Computed values

Within HSE06, Tl4As2S5 (Cm) is found to have a calculated band gap of 1.54 eV. ordered Mg0.75Cd0.25Te (#215) was studied in DD-RSH-CAM with spin-orbit coupling, where its calculated band gap equals 3.09 eV. Measurements on Mg0.75Cd0.25Te (alloy, F-43m) find a band gap of 2.8 eV (film). Within TASK, Lu2WO6 (#13) is found to have a calculated band gap of 4.01 eV. Na2Ca3I8 (#12) was studied in HSE06, where its calculated band gap equals 4.94 eV. Pr5Sn3 (I4/mcm) was studied in r2SCAN (remark: 4f levels left out), where its calculated band gap equals 0.00 eV. InNb3O9 (Cc) was studied in DD-r2SCANH with spin-orbit coupling, where its calculated band gap equals 4.36 eV. Within HSE06, olivine-type NaGdGeO4 is found to have a calculated band gap of 5.42 eV. Within r2SCAN+rVV10, SrAu2GeS4 (#23) is found to have a calculated band gap of 0.97 eV.